Calculated properties

Crystal  Symmetry  Case  Functional  Remark  Result  measured
L12 NbZn3  Pm-3m  -  MACE-MPA-0 (machine-learned potential)  -  volume 15.3 Å³/atom  volume 15.22 Å³/atom (diffraction)
Mn2W  I4/mmm  -  DFT-LDA  -  density of states within about 0.4 eV of the Fermi level 1.506 states/eV per atom; spin polarisation near the Fermi level 36.45 %; largest spin moment on one atom 1.611 μB  -
GaBiS2  P2/c  -  DFT (PBEsol)  -  volume 22.2 Å³/atom  -
dicobalt silicide  Fm-3m  -  r2SCAN meta-GGA  -  magnetic moment 0.29 μB/atom  -
ZrSi3C4  P-4m2  -  r2SCAN meta-GGA  doubtful  mean electronic relative permittivity 9.353; long-wavelength refractive index (mean over directions) 3.058  -
CaPtMnSi2  I-4m2  -  optB88-vdW+SOC  -  density of states within about 0.2 eV of the Fermi level 0.796 states/eV per atom; largest spin moment on one atom 2.454 μB; largest orbital moment on one atom, in size 0.014 μB  -
tantalum tetrafluoride  I4/mmm  -2% (001) biaxial strain  r2SCAN+rVV10+SOC  -  density of states within about 0.2 eV of the Fermi level 0.436 states/eV per atom; energy relative to the unstrained cell 11.94 meV/atom; mean in-plane stress, positive in tension -7.951 GPa  -
Ta2VGeSi5  C2  -  DFT-LDA  -  density of states within about 0.2 eV of the Fermi level 0.418 states/eV per atom  -
NbV2C2  R-3m  -  HISS  -  density of states within about 0.2 eV of the Fermi level 0.327 states/eV per atom  -
germanium monoxide  Pmn21  -  optB88-vdW  without LO-TO splitting  highest zone-center phonon 563 cm-1  -
Li2O  Fm-3m  -  AM05  -  static dielectric constant 7.6  static permittivity 8.06 (by infrared reflectivity, on a single crystal)
rock-salt hafnium nitride  -  +1.2% uniaxial strain parallel to [111]  HISS+SOC  -  density of states within about 0.2 eV of the Fermi level 0.246 states/eV per atom; mean Fermi velocity 12.81 10⁵ m/s; energy relative to the unstrained cell 1.661 meV/atom; uniaxial stress, positive in tension 3.959 GPa  -
Lu2TiNbGe2  P-4m2  -  PET-OMat-S (machine-learned potential)  -  volume 20.2 Å³/atom  -
Au5GaSb  P4/mmm  -  MACE-MPA-0 (machine-learned potential)  -  lowest optical phonon at the zone centre (negative if imaginary) 21.17 cm⁻¹  -
ScTiCu4GeAl  P4/mmm  -  DFT-LDA  doubtful: it includes the strain energy of another functional's geometry  formation energy -0.35 eV/atom  -
ordered TiPTe0.5Se0.5  Imm2  -  DFT (PBEsol)  -  density of states within about 0.2 eV of the Fermi level 0.072 states/eV per atom; shear modulus (Hill average) 91.15 GPa; Young's modulus (Hill average) 216.9 GPa; Poisson's ratio (Hill average) 0.190; longitudinal speed of sound in a polycrystal 6.364 km/s; transverse speed of sound in a polycrystal 3.937 km/s  -
HgZnCdSe3  Cc  +2% uniaxial strain parallel to [010]  DFT (PBEsol)  doubtful: the gap is so narrow that the bands may be crossed or inverted  calculated band gap 0.08 eV  -
copper(III) fluoride  C2/m  -1.6% (001) biaxial strain  LDA+U  -  largest spin moment on one atom 1.082 μB  -
Ni2Au  I4/mmm  -  OFR2  -  density of states within about 0.2 eV of the Fermi level 1.129 states/eV per atom; mean Fermi velocity 2.903 10⁵ m/s; spin polarisation near the Fermi level -69.17 %; largest spin moment on one atom 0.588 μB  -
HfTiNbGe  P4mm  -  rVV10  doubtful: it includes the strain energy of another functional's geometry  formation energy -0.30 eV/atom  -
RuGa2  Fddd  under 9 GPa pressure  DFT (PBEsol)  -  calculated band gap 0.17 eV  RuGa2 (Fddd) at ambient pressure: band gap 0.42 eV
CuAgZnGeS4  I-4  +2.25% shear strain between [110] and [001]  HSE06 hybrid DFT  -  lowest optical phonon at the zone centre (negative if imaginary) 61.28 cm⁻¹  -
TaPdRhAl  I4/mmm  -  PET-OMAD-S (machine-learned potential)  -  bulk modulus 202 GPa  -
TaNb4Mo  Cmmm  +1% uniaxial strain parallel to [100]  DFT-LDA  -  density of states within about 0.2 eV of the Fermi level 1.219 states/eV per atom  -
Pd2Al  I4/mmm  -  r2SCAN meta-GGA  doubtful  mean Fermi velocity 8.125 10⁵ m/s  -
ordered Cd0.125Zn0.875O  P3m1  -  HSE06 hybrid DFT  -  calculated smallest direct gap 1.692 eV  -
hexagonal magnesium boron nitride  -  +0.75% (0001) biaxial strain  r2SCAN meta-GGA  -  lowest optical phonon at the zone centre (negative if imaginary) 52.94 cm⁻¹  -
CrB-type YCo  Cmcm  -  DFT (PBEsol)  without LO-TO splitting  highest zone-center phonon 260 cm-1  -
antifluorite magnesium silicide  -  [001]–[110] shear strain: +4.5%  DFT-LDA  -  energy relative to the unstrained cell 6.336 meV/atom; shear stress 2.120 GPa  -
Ca3PbS4  P4/mmm  under 2 GPa pressure  r2SCAN meta-GGA  -  change in volume -3.052 %  -
ScCuSe2  P-421m  -  r2SCAN+D3(BJ)  -  lowest optical phonon at the zone centre (negative if imaginary) 73.93 cm⁻¹  -
LT-TiPtGe  -  -  vdW-DF-C09  -  volume 17.5 Å³/atom  -